First-principles data

formula, symmetry, case, observed, method, remark, result
InGaN2, P3m1, -, -, vdW-DF2, -, E_form -0.21 eV atom⁻¹
Ca2Cr2O5, #55, (001) in-plane biaxial strain of -2%, -, DFT-PBEsol, not the ground state, magnetic moment per atom 0.66 μB per atom
AlIn7P8, #187, -, -, PBE+D3(BJ), -, E_form 0.28 eV atom⁻¹
bcc antimony, -, -, -, PBE+D3(BJ), doubtful, ΔE relative to R-3m 152.1 meV per atom
GaS (gallium(II) sulfide), -, "sheet, strained +3.6% along both in-plane axes", -, DFT-PBE, -, strain energy 19.89 meV per atom; mean in-plane 2D stress (positive = tensile) 2.982 N/m
SrAl2HfO6, Imm2, +1% biaxial strain in the (100) plane, -, DFT-PBE, -, a-axis length 5.346 Å; lattice parameter b 7.584 Å; lattice parameter c 5.302 Å; ρ 6.428 g cm⁻³; average nearest-neighbor distance ⟨dNN⟩ 1.976 Å; smallest first-neighbour distance of aluminum 1.861 Å
Lu (lutetium), #194, -2.25% strain applied along the [0001] axis, -, PET-OMAD-S (machine-learned potential), -, frequency of the lowest Γ-point optical mode (negative values denote imaginary frequencies) 68.14 cm⁻¹
SnSb2Te4, -, sheet, -, DFT-r2SCAN, doubtful: it includes the strain energy of another functional's geometry, E_form -0.15 eV atom⁻¹
CoAl (cobalt aluminide), #187, -, -, PET-OMat-S (machine-learned potential), without LO-TO splitting, highest optical phonon frequency at Γ 384 cm⁻¹
BaAlBO3F2, #190, -0.75% strain applied along the [0001] axis, unstrained BaAlBO3F2 (P-62c): optical gap 7.52 eV (UV absorption edge), DFT-r2SCAN, -, calculated bandgap energy 7.29 eV
Mg4SeTe3, #115, (100) in-plane biaxial strain of +1.5%, -, HSE06@PBE, -, "calculated direct gap Eg,dir 2.816 eV"
In5AlN6, #115, -, -, PET-MAD-S 1.6 (machine-learned potential), -, atomic volume 14.6 A^3/atom
cubic perovskite AlLaO3, -, +1% strain applied along the [110] axis, -, DFT-r2SCAN, -, "strain energy 1.211 meV per atom; σ (uniaxial, tension positive) 3.550 GPa"
SnSi5C6, P3m1, -1.5% biaxial strain in the (0001) plane, -, PET-OMat-S (machine-learned potential), -, strain energy 7.841 meV per atom; half-trace of the in-plane stress tensor (compression negative) -7.551 GPa
La2PtVO6, #123, -, -, DFT-PBEsol, -, magnetic moment per atom 0.19 μB per atom
ScGaO3, #161, -1% strain applied along the [0001] axis, -, DFT-PBEsol, -, "strain energy 0.723 meV per atom; σ (uniaxial, tension positive) -1.934 GPa"
LaTaO4 (lanthanum tantalate), #13, -1% strain applied along the [001] axis, "unstrained LaTaO4 (P21/c): highest zone-centre phonon 832 cm⁻¹ (polycrystal, 97.5% dense, infrared reflectivity fit)", DFT-r2SCAN, without LO-TO splitting, highest optical phonon frequency at Γ 793 cm⁻¹
IrCu, #187, (0001) in-plane biaxial strain of +0.75%, -, DFT-PBE, -, atomic volume 13.6 A^3/atom
MnP-type iridium monosilicide, #62, -, volume 13.99 Å³/atom (diffraction), PET-MAD-S 1.6 (machine-learned potential), -, atomic volume 14.4 A^3/atom
InAlPBi, #160, -, -, PET-MAD-S 1.6 (machine-learned potential), without LO-TO splitting, highest optical phonon frequency at Γ 328 cm⁻¹
ferroelectric lithium tantalate, -, -1.5% strain applied along the [11-20] axis, unstrained LiTaO3 (R3c): smallest direct gap 4.9 eV (298 K), HSE06@PBE, -, "calculated direct gap Eg,dir 5.631 eV"
Ta2W2Mo, #42, -2.4% strain applied along the [001] axis, -, DFT-PBE, -, density of electronic states g(E) within roughly 0.2 eV on either side of the Fermi level 0.544 states/eV per atom
In5NP3As, Imm2, -, -, DFT-r2SCAN, -, atomic volume 23.8 A^3/atom
Li8TiGeO8, #38, -, -, DFT-r2SCAN, doubtful, hole eff. mass (directional harmonic avg.) 2.379 m0